Simulation summary

formula & space group & case & functional & remark & result & experiment \\
\hline
rutile O$_{2}$W & P4$_{2}$/mnm, tetragonal & +1% isotropic strain within the (100) plane & OFR2 & - & atomic volume 11 Å³ per atom & unstrained O2W (P21/c): volume = 11.09 Å³/atom (diffraction) \\
FeHfPd$_{6}$ & P4/mmm, tetragonal & - & hybrid DFT (HSE06) & not the ground state & spin polarization near the Fermi level -6.00 %; largest atomic spin magnetic moment 3.913 μB & - \\
Ba$_{2}$LaNbO$_{6}$ & C2/m, monoclinic & uniaxially strained by +3% along [010] & hybrid DFT (HSE06) & - & theoretical E$_{g}$ (direct) 4.673 eV; strain energy 5.932 meV per atom; longitudinal stress in uniaxial tension (+) or compression (−) 4.118 GPa & - \\
Al$_{8}$CoNiRh$_{6}$ & I4/mmm, tetragonal & - & DFT (PBEsol) & - & DOS within ~0.4 eV of E$_{F}$ 0.380 states/eV per atom & - \\
CoGa$_{2}$Ti & Cmcm, orthorhombic & same cell size and shape as ZrCoGa$_{2}$ & DFT (PBEsol) & - & DOS within ~0.2 eV of E$_{F}$ 0.603 states/eV per atom; G$_{VRH}$ 48.48 GPa; aggregate Young's modulus Y (VRH) 125.2 GPa; ν$_{VRH}$ 0.291; polycrystalline longitudinal sound velocity 4.903 km/s; speed of sound (shear waves, polycrystal) 2.661 km/s & - \\
STe$_{3}$Zr$_{2}$ & P$\bar{3}$m1, trigonal & - & SOGGA & doubtful: it includes the strain energy of another functional's geometry & formation enthalpy -1.0 eV/atom & - \\
ferroelectric LiO$_{3}$Ta & - & uniaxially strained by +2% along [1$\bar{1}$00] & hybrid DFT (HSE06) & - & length of lattice vector a 5.214 Å; c-axis lattice parameter 13.72 Å; volumetric mass density 7.360 g cm⁻³; average nearest-neighbor distance ⟨d$_{NN}$⟩ 1.940 Å; distance from tantalum to the closest atom in its first coordination shell 1.906 Å; longest center-to-vertex distance in the Ta coordination polyhedron 2.091 Å & unstrained LiO3Ta (3m, R3c): density = 7.45 g/cm³ (single crystal); unstrained LiO3Ta (R3c): a = 5.154, c = 13.783 Å (single crystal) \\
Co$_{4}$Ga$_{3}$V & P4/mmm, tetragonal & - & DFT (r2SCAN) & doubtful: it includes the strain energy of another functional's geometry & formation enthalpy -0.2 eV/atom & - \\
CoNiRu$_{2}$Si$_{4}$Sr$_{4}$ & C2, monoclinic & - & optPBE-vdW & - & DOS within ~0.4 eV of E$_{F}$ 0.657 states/eV per atom & - \\
Al$_{4}$FeGe$_{2}$Sc$_{2}$ & I4/mmm, tetragonal & - & LAK & - & DOS within ~0.2 eV of E$_{F}$ 0.401 states/eV per atom & - \\
Cu$_{3}$HfMn$_{2}$ & P4/mmm, tetragonal & same cell size and shape as HfMn$_{2}$Zn$_{3}$ & DFT (r2SCAN) & - & magnetic moment per atom 0.1 μ_B/atom & - \\
AlLa$_{12}$Sn$_{3}$ & P4/mmm, tetragonal & - & DFT (PBEsol) & - & formation enthalpy -0.4 eV/atom & - \\
AgS$_{4}$SnTi & Imma, orthorhombic & uniaxially strained by +1% along [001] & DFT (r2SCAN) & - & longest center-to-vertex distance in the Ag coordination polyhedron 2.526 Å; mean transverse normal strain -0.411 % & - \\
CuPd$_{6}$Sb$_{2}$ & P$\bar{6}$2m, hexagonal & - & PET-OMat-S (machine-learned potential) & - & B$_{0}$ 130 GPa & - \\
Ni$_{3}$O & P6$_{3}$22, hexagonal & - & PBEsol+DMFT & - & maximum dynamically screened moment of a d shell in the paramagnetic state 0.404 μB; maximum instantaneous local moment of a d shell 1.081 μB; quasiparticle mass renormalization 2.448 & - \\
CuIn$_{2}$Ni$_{2}$ & P3m1, trigonal & - & PBEsol+DMFT & - & theoretical energy gap 0.0 eV & - \\
FLaO$_{3}$Sr$_{2}$ & P4/nmm, tetragonal & - & optPBE-vdW & - & theoretical E$_{g}$ (direct) 1.877 eV & - \\
Co$_{6}$NbTi$_{5}$ & Cmmm, orthorhombic & - & r2SCAN+rVV10 & - & formation enthalpy -0.4 eV/atom & - \\
HgLi$_{2}$Se$_{4}$Si & C2, monoclinic & - & PET-OMAD-S (machine-learned potential) & - & atomic volume 24 Å³ per atom & - \\
C$_{2}$SiZr & P$\bar{4}$m2, tetragonal & - & DFT (r2SCAN) & - & formation enthalpy -0.1 eV/atom & - \\
WCl6 & R-3 & - & r2SCAN+D3(BJ) & doubtful & harmonic average of the effective mass of holes over crystal directions 3.087 m0 & - \\
Cl$_{2}$F$_{3}$GeI & Cmce, orthorhombic & - & r2SCAN+rVV10 & - & formation enthalpy -1.5 eV/atom & - \\
h-N$_{3}$W$_{2}$ & - & - & HSE03 & - & DOS within ~0.2 eV of E$_{F}$ 0.300 states/eV per atom & - \\
Mo15Co & Pm-3m & +0.75% uniaxial strain along [111] & DFT (PBEsol) & - & atomic volume 15 Å³ per atom & - \\